Calculated properties

* trigonal Nb2NiSr3O9 in P-3m1: r2SCAN-L net spin moment 0.13 Bohr magnetons per atom
* monoclinic AuAgK2Rb2As2 in Pm: PET-MAD-S 1.6 (machine-learned potential) (remark: without LO-TO splitting) highest optical phonon frequency at Γ 218 1/cm
* tetragonal AuUSb2 in P4/nmm, +3% biaxial (001) strain at constant perpendicular cell length: SOGGA calculated Eg 0.00 eV
* monoclinic FeLiBr2I2 in C2: PBEsol (remark: doubtful) conduction-band effective mass 3.79 mₑ
* monoclinic Mg6Te5Se in C2/m, sheared by +1.2% between the [001] and [010] axes: PBEsol (remark: doubtful) harmonic average of the effective mass of holes over crystal directions 0.319 mₑ
* tetragonal Ga3LaMg4 in P4/mmm: HSE06 calculated Eg 0.00 eV
* Cr2TiTe2Se2 in Cm, -0.5% uniaxial strain along [100]: SOGGA11 net spin moment 0.90 Bohr magnetons per atom
* LaY2RhPd2Al3 in Amm2: LDA volume 19.3 Å³ per atom
* tetragonal PtRhLaSi2 in P4/nmm: BLYP (remark: doubtful: it includes the strain energy of another functional's geometry) enthalpy of formation -0.96 eV per atom
* trigonal Pt2TaSSe5 in P3m1: r2SCAN+rVV10 elastic constant C33 29.30 GPa, elastic constant C44 15.40 GPa, ν (Hill average) 0.245
* tetragonal ZnInAgSiTe4 in I-4: HSE06 calculated minimum direct energy gap 1.433 eV
* trigonal Sn2Cu2YCa in P-3m1: HSE06 lowest zone-centre optic mode frequency (negative when imaginary) -43.73 1/cm
* Ti2W5 in Fmmm: EAM (force field) Voigt–Reuss–Hill shear modulus 106.8 GPa, Young's modulus E in the Hill approximation 276.2 GPa, ν (Hill average) 0.293, longitudinal sound velocity vl (polycrystalline) 4.979 km/s, S-wave velocity of the polycrystalline material 2.693 km/s, θD from elastic constants 352.6 K
* hexagonal SnIn4C2Se in P-6m2: PET-OMat-S (machine-learned potential) elastic constant C44 20.66 GPa, ν (Hill average) 0.298, longitudinal sound velocity vl (polycrystalline) 3.968 km/s, S-wave velocity of the polycrystalline material 2.127 km/s, θD from elastic constants 261.6 K
* triclinic tetrathiafulvalene (C6H4S4): r2SCAN+D3(BJ) volume 14.2 Å³ per atom [measured: volume 14.46 Å³/atom (100 K, diffraction)]
* monoclinic PtVTe4 in P2/m: r2SCAN+rVV10 net spin moment 0.29 Bohr magnetons per atom
* orthorhombic Zn3CdSe2Te2 in Pmm2: PBEsol (remark: without LO-TO splitting) highest optical phonon frequency at Γ 208 1/cm
* La2IrO5 in I4/m, -0.8% biaxial strain in the (100) plane: PBEsol volume 14.2 Å³ per atom
* triclinic CsPH in P1: SevenNet-0 (machine-learned potential) (remark: doubtful: it relaxed to a cell whose proportions differ from the given one's by over 8%) volume 34.7 Å³ per atom
* orthorhombic Cu5Ni6Ru in Immm: SevenNet-l3i5 (machine-learned potential) volume 11.4 Å³ per atom
* CuAgHgSnTe4 in I-4, +1.5% biaxial strain in the (001) plane: r2SCAN strain-induced change in total energy 3.100 meV per atom, ⟨σ∥⟩ (tension positive) 1.108 GPa
* tetragonal Co5Pt2Fe3 in P4/mmm: r2SCAN (remark: doubtful: it includes the strain energy of another functional's geometry) enthalpy of formation -0.16 eV per atom
* Mn2CoGe in F-43m, at 12 GPa: mBEEF (remark: doubtful) N(E) within ~0.2 eV of EF 0.424 states/eV per atom, average Fermi velocity 3.037 10⁵ m/s, spin polarization around the Fermi energy 99.79 %, largest on-site spin moment 3.266 μB
* orthorhombic ZnCu2GeS4 in Ama2: revM06 (remark: doubtful: it includes the strain energy of another functional's geometry) total energy with respect to the I-4-ordered phase 10.51 meV per atom